Calculated properties

DFT (r2SCAN) predicts that antifluorite rubidium sulfide (-1% (001) biaxial strain) has a frequency of the lowest Γ-point optical mode (negative values denote imaginary frequencies) of 81.39 cm^-1. DFT (LDA) predicts that GaSbSTe2 (R3m, rhombohedral) has a mean atomic volume of 25.8 Å^3/atom. DFT-PBEsol gives NbTaLi2O6 (R3, rhombohedral) (+1% (0001) biaxial strain) a theoretical minimum direct band gap of 3.900 eV. SevenNet-l3i5 (machine-learned potential) predicts that Ge2SnTiO6 (Amm2, orthorhombic) (remark: without LO-TO splitting) has a highest optical phonon frequency at Γ of 690 cm^-1. DFT (LDA) predicts that Zn3HgS4 (P3m1, trigonal) (+1.5% (0001) biaxial strain) has an electron effective mass m* of 0.10 m_e. DFT (LDA) predicts that In4Cu3Ni5 (P3m1, trigonal) ([0001] axis strained uniaxially by +2%) has a N(E) within ~0.4 eV of EF of 0.556 states/eV per atom. r2SCANh predicts that Sn2SSe (Pmn21) (at 2 GPa) has a theoretical electronic band gap of 1.20 eV. HSE06@PBE predicts that BiI3 (bismuth triiodide) (P-3, trigonal) (+2.4% (0001) biaxial strain) has a theoretical minimum direct band gap of 3.055 eV. Measurements on unstrained BiI3 (R-3) find a smallest direct gap of 1.96 eV (single crystal, spectroscopic ellipsometry). DFT-PBEsol gives Rh3Pd (Pm-3m, cubic) an isotropic Poisson ratio (VRH) of 0.293, a vL (polycrystal) of 5.950 km s⁻¹, a polycrystalline shear wave velocity of 3.217 km s⁻¹ and a Debye temperature ΘD from the average sound velocity of 446.2 K. DFT-PBE gives Ni4GeSi3 (Pm, monoclinic) (+1.2% (010) biaxial strain) (remark: doubtful) a strain energy of 1.004 meV atom⁻¹. SevenNet-l3i5+D3(BJ) (machine-learned potential) predicts that PbSi5C6 (P3m1) has a frequency of the lowest Γ-point optical mode (negative values denote imaginary frequencies) of 66.31 cm^-1. PBE0@PBE gives a sheet of PbSeO3 (lead selenite) a theoretical minimum direct band gap of 5.779 eV.